Computed values

Calculations on tetragonal hafnia (+1% biaxial strain in the (001) plane) with PBE0@PBE yield a calculated bandgap of 7.14 eV. Experiment gives unstrained HfO2 (phase not stated) a band gap of 5.5 eV.

Calculations on hafnium germanate (HfGeO4) in P-4m2, No. 115 with r²SCAN yield an E_form of -2.61 eV atom⁻¹.

Calculations on PtCu3Al8 in C222, No. 21 (-3% biaxial strain in the (100) plane, other dimensions held) with PBEsol yield a mean density of states in a window of roughly ±0.4 eV centred on EF of 0.380 states/eV per atom and an average in-plane stress (tensile positive) of -9.764 GPa.

With PBEsol+U, we obtain for a freestanding sheet of vanadium disulfide (VS2) (+1% biaxial strain in its plane) (remark: without LO-TO splitting) a highest optical phonon frequency at Γ of 448 cm^-1.

Calculations on TaSi7C4Ge4 in P3m1, No. 156 with PBEsol yield an E_form of 0.24 eV atom⁻¹.

With SevenNet-0+D3(BJ) (machine-learned potential), we obtain for BC2N in Pmm2 (remark: without LO-TO splitting) a highest optical phonon frequency at Γ of 1117 cm^-1.

With PBEsol, we obtain for Fe6PtAu in P4/mmm (+1.5% uniaxial strain along [110]) an avg. transverse strain εT of -0.523 %.

With HSE06, we obtain for a sheet of VOBr a maximum local spin moment of 1.517 μB.

Calculations on Hf3Nb2C5 in I4/mmm with PBE yield an atomic volume of 12.0 A^3/atom.

With PBEsol, we obtain for Te11Se in C2, No. 5 (+2% biaxial strain in the (001) plane) a lattice constant a of 14.99 Å, a b lattice parameter of 8.496 Å, a unit-cell parameter c of 6.022 Å, a mass density of 6.426 g cm⁻³, an average nearest-neighbor distance of 2.842 Å and a minimum first-shell distance around Te of 2.689 Å.

Calculations on TiSiC2 in P3m1 with SevenNet-0 (machine-learned potential) yield a single-crystal elastic constant C44 of 51.89 GPa, an isotropic Poisson ratio (VRH) of 0.343, a polycrystalline longitudinal elastic wave velocity vl of 8.853 km s⁻¹, an aggregate shear-wave velocity VS of 4.330 km s⁻¹ and a Debye characteristic temperature from elastic data of 637.8 K.

With PET-OMAD-S (machine-learned potential), we obtain for MoO3 in Pm-3m (on the lattice of ReO3) (remark: without LO-TO splitting) a highest optical phonon frequency at Γ of 592 cm^-1. As measured, unstrained MoO3 (Pnma) has a highest zone-centre phonon of 1000 cm⁻¹ (298 K, b_u Mo-O1 stretch, infrared spectroscopy).

With vdW-DF-cx, we obtain for nickel digermanide (NiGe2) in Cmce, No. 64 a mean density of states in a window of roughly ±0.4 eV centred on EF of 0.374 states/eV per atom.

Calculations on cubic perovskite BTO (+4.5% uniaxial strain along [001], other dimensions held) with PBEsol (remark: doubtful) yield a harmonic mean of the directional hole effective masses of 1.172 m₀.

Calculations on ordered Sn0.5Si0.5O2 in Cmmm, No. 65 with r2SCANh yield a calculated bandgap of 3.82 eV.

Calculations on Ga4Ge3 in C2/m with PBE yield a mean density of states in a window of roughly ±0.2 eV centred on EF of 0.405 states/eV per atom.

With PBE, we obtain for InBAl2N4 in P3m1, No. 156 a mass density of 4.539 g cm⁻³, an average nearest-neighbor distance of 1.808 Å, a lattice constant a of 3.121 Å, a unit-cell parameter c of 10.22 Å and an average of the 4 shortest interatomic distances from the B site of 1.784 Å.

With PBE+rVV10L, we obtain for MnCo6Pt in P4/mmm, No. 123 a mean density of states in a window of roughly ±0.2 eV centred on EF of 1.576 states/eV per atom, a spin polarization near EF of -21.92 % and a maximum local spin moment of 1.644 μB.

Calculations on Sr3ZrHf2O9 in P4/mmm, No. 123 (+1.5% biaxial strain in the (001) plane) with PBEsol yield a calculated bandgap of 3.36 eV.

Calculations on ZnSiO3 in R32 (+3.6% uniaxial strain along [0001]) with rigid-ion Morse (force field) yield an atomic volume of 9.2 A^3/atom. As measured, unstrained ZnSiO3 (C2/c) has a volume of 11.05 Å³/atom (diffraction).

With PBEsol, we obtain for ordered Cs0.5K0.5Cl in Cmcm, No. 63 an E_form of -1.95 eV atom⁻¹.

Calculations on hexagonal close-packed lutetium with PET-OMat-S (machine-learned potential) yield a lowest zone-center optical phonon frequency (negative if imaginary) of 65.58 cm^-1.

Calculations on Tl2VCS in P-6m2, No. 187 (spins ferromagnetic) with SCAN yield a mean density of states in a window of roughly ±0.4 eV centred on EF of 0.155 states/eV per atom and a spin polarization near EF of 30.44 %.

With PBE+D3(BJ), we obtain for α-MgCl2 in R-3m (at 1 GPa) a lowest zone-center optical phonon frequency (negative if imaginary) of 162.2 cm^-1, an average electronic part of the relative permittivity of 2.959, a n_avg (long-wavelength limit, mean over directions) of 1.720 and a ne − no of -0.059. When MgCl2 (R-3m) at ambient pressure is measured, the refractive index is 1.675 (at 589 nm).